DFT results

beta-lithium antimonide(110) slab, 18.5 Å film | TPSS | electron affinity 2.93 eV; vs experiment: Li3Sb (hexagonal, P63/mmc): electron affinity = 2.9 eV (n-type)
SnCdMgSiO6 (R3), neutral cadmium-on-tin antisite, 70-atom cell | DFT (PBEsol) | M_tot per cell 2 μB | largest local magnetic moment (spin contribution) 0.209 μB
intermetallic CdAg5In2 (I4/mmm) | SevenNet-0 (machine-learned potential) | G_Hill 10.51 GPa | polycrystalline Young's modulus (Hill) 30.11 GPa | highest Γ-point phonon frequency of the simulation cell 145.7 cm⁻¹ | VRH Poisson's ratio 0.433 | vL (polycrystal) 3.071 km/s | shear sound speed (polycrystalline) 1.058 km/s
PbSi3C3Sn (R3m), free-standing 2D crystal, 1 layer | r2SCAN+rVV10 (remark: doubtful) | WF 4.80 eV
intermetallic Au2Ag(11-20) slab (P-3m1), 5.8 Å film | EAM (force field) | E_surf 1.10 J m-2
iron tellurate (P4_2/mnm), niobium at the tellurium position, 1 in 4 | AM05 (remark: not the ground state; doubtful: it includes the strain energy of another functional's geometry) | energy of substitution -5.61 eV
Zn2Mn3O8 (zinc manganese oxide) (P6_3mc), silver at the zinc position (4-fold site), 1 in 4 | DFT (PBE) | M_tot per cell 17 μB | largest local magnetic moment (spin contribution) 2.772 μB
ordered AlP0.75As0.25(11-20) slab (R3m), 7.9 Å film | DFT (PBE) | average nearest-neighbor distance 2.361 Å | slab thickness d between the centres of the outermost atoms 6.641 Å | shortest nearest-neighbor distance 2.334 Å
ordered Sb2Se1.5Te1.5 (C2/m), free-standing 2D crystal, 1 layer | DFT (LDA) (remark: doubtful: it includes the strain energy of another functional's geometry) | enthalpy of formation -0.12 eV atom⁻¹
PtSn2S4Se2 (P-3m1), neutral sulfur vacancy defect (next to 3 Pt), 36-atom cell | rev-vdW-DF2 | mean radial displacement of the defect's first coordination shell (positive outward) 0.068 Å | largest displacement of a host atom 0.114 Å
titanium mononitride(110) slab, 9.0 Å film | DFT (PBE) | WF 3.07 eV; vs experiment: TiN (Fm-3m): work function = 4.6 eV
ordered MoTe0.75S1.25 (Cm) | DFT (r2SCAN) | calculated largest Eg near the Fermi energy 0.689 eV | calculated energy of the lowest unoccupied state relative to the highest occupied state 0.689 eV
rock-salt indium(III) nitride | DFT (PBE) | mean atomic volume 13.0 Å³ per atom; vs experiment: InN (P63mc): volume = 15.39 Å³/atom (diffraction)
2H-zinc sulphide, phosphorus at the sulfur position, 1 in 18 | DFT (r2SCAN) | energy of substitution 2.72 eV
PbSiC2 (P3m1), germanium at the silicon position (site 3 of 3), 1 in 12 | DFT (PBEsol) | energy of substitution 0.82 eV
Sc2AgTiN4 (P-6m2), neutral Ti-on-Ag antisite, 32-atom cell | DFT (PBEsol) | mean radial displacement of the defect's first coordination shell (positive outward) -0.225 Å | largest displacement of a host atom 0.230 Å